Calculated properties

With DFT (LDA), we obtain for Ba3NiTa2O9 in P-3m1 a Ni spin moment of 1.54 μ_B.

Calculations on IrGe in Pnma with rev-vdW-DF2 yield a volume per atom of 15.8 Å3/atom. In the lab, IrGe (Pnma) shows a volume of 15.37 Å³/atom (diffraction).

Calculations on Rb₂CuVS₄ in Fddd with vdW-DF3-opt2 yield a volume per atom of 25.6 Å3/atom. In experiments on it, the volume is 26.55 Å³/atom (293 K, diffraction).

With PBE+D3, we obtain for orthorhombic CaZrO3 in Pnma an E_form of -3.39 eV atom⁻¹. When it is measured, the formation enthalpy is -1766.9 kJ/mol (perovskite, 298.15 K).

Calculations on cubic BAs in F-43m with HSEsol yield a maximum Gamma-point phonon wavenumber with the LO-TO correction of 729 cm⁻¹ and a zone-centre longitudinal optic mode frequency of 729 cm⁻¹. Measurements on BAs (F-43m) find a zone-centre LO phonon of 714 cm⁻¹ (zinc blende, Raman scattering).

Calculations on Cs2Hg3S4 in Ibam (on the r2SCAN+rVV10 structure) with CAM-B3LYP yield a calculated min. direct gap of 5.64 eV. Experimentally, it has a band gap of 2.8 eV.

Calculations on thenardite-type cadmium orthosilicate with AM05, Reuss's bound, as under hydrostatic pressure yield a bulk modulus B_0 of 109 GPa. Experiment gives Cd2SiO4 (Fddd) a bulk modulus of 119.5 GPa (thenardite structure, high-pressure structure refinement).

With DFT (LDA), we obtain for tetragonal Cr₅Si₃ a volume per atom of 11.2 Å3/atom. In the lab, it shows a volume of 12.18 Å³/atom (diffraction).

Calculations on RbOs2O6 in Fd-3m with B3LYP yield an Os spin moment of 0.89 μ_B.

With DFT (LDA), we obtain for CuHg(SeO₃)₂ in P2₁/c a volume per atom of 13.7 Å3/atom. When it is measured, the volume is 14.51 Å³/atom (293 K, diffraction).

With PBE0, we obtain for hexagonal PtPb an a of 4.307 Å and a lattice parameter c of 5.495 Å. As measured, it has a = 4.258, c = 5.467 Å (anti-NiAs type, 298 K).

With B3LYP, we obtain for vanadyl molybdate (VMoO₅) in P4/n a calculated min. direct gap of 3.50 eV. Experimentally, it has a band gap of 1.6 eV (photoacoustic spectroscopy).

Calculations on BaTm₂ZnO₅ in Pnma with DFT (LDA) yield a high-frequency dielectric constant of 4.58.

Calculations on α-Sn in Fd-3m with vdW-DF3-opt2 yield a zone-centre transverse optical phonon frequency of 176 cm⁻¹ and a zone-centre longitudinal optic mode frequency of 176 cm⁻¹. In the lab, it shows a zone-centre TO phonon of 197 cm⁻¹ (α, 300 K) and a zone-centre LO phonon of 200 cm⁻¹ (298 K, semiconducting form).

With G0W0@r²SCAN, we obtain for orpiment (arsenic trisulfide) (at the r2SCAN+rVV10 geometry) a calculated E_gap of 3.04 eV. In experiments on it, the band gap is 2.7 eV (monoclinic alpha (orpiment), optical absorption).

Calculations on rock-salt vanadium nitride in Fm3̄m with rev-vdW-DF2 yield a bulk modulus B_0 of 329 GPa. In experiments on VN (Fm-3m), the bulk modulus is 268 GPa (single crystal, film, Voigt-Reuss-Hill average of measured single-crystal elastic constants).

Calculations on γ′-Ni3Al in Pm-3m with MS2 yield a net spin moment of 0.25 μB/atom. As measured, it has a saturation moment per atom of 0.0563 μB (magnetization measurement).

Calculations on V₂CAs MAX phase with HSE06+D3 yield a volume per atom of 11.0 Å3/atom.

Calculations on cobalt monoboride (CoB) in Pnma with rVV10 yield a net spin moment of 0.00 μB/atom.

With revPBE, we obtain for zinc-blende copper(I) chloride in F4̄3m (remark: of the electrons alone, at long wavelengths) a refractive index n of 2.23 and a refractive index anisotropy (Δn) of 0.000. In the lab, it shows a refractive index of 1.9727 (cubic, single crystal, at 589 nm, 298 K).

Calculations on InAlP₂ in I4̄2d with DFT (r2SCAN) yield an E_form of -0.56 eV atom⁻¹.

With MS2, we obtain for nickel oxide (NiO) in Fm3̄m (remark: in its own antiferromagnetic order) a net spin moment of 0.00 μB/atom.

Calculations on antiferroelectric potassium cyanide with r²SCAN0 yield a bulk modulus B_0 of 18 GPa. Experiment gives KCN (NaCl type, Fm-3m) a bulk modulus of 14.3 GPa.

Calculations on beta-alumina (NaAl₁₁O₁₇) with hybrid DFT (HSE06) yield a bulk modulus B_0 of 166 GPa. In the lab, it shows a bulk modulus of 150 GPa (beta alumina, ceramic, nominal composition).